CsDy(C2O4)(SO4)·H2O (P21/c): theory against experiment

### Volume
| source | value | notes |
|---|---|---|
| lab | 13.48 Å³/atom | 273 K, diffraction |
| r2SCAN+rVV10 | 13.03 Å³/atom | calculated |
| r2SCAN | 13.39 Å³/atom | calculated |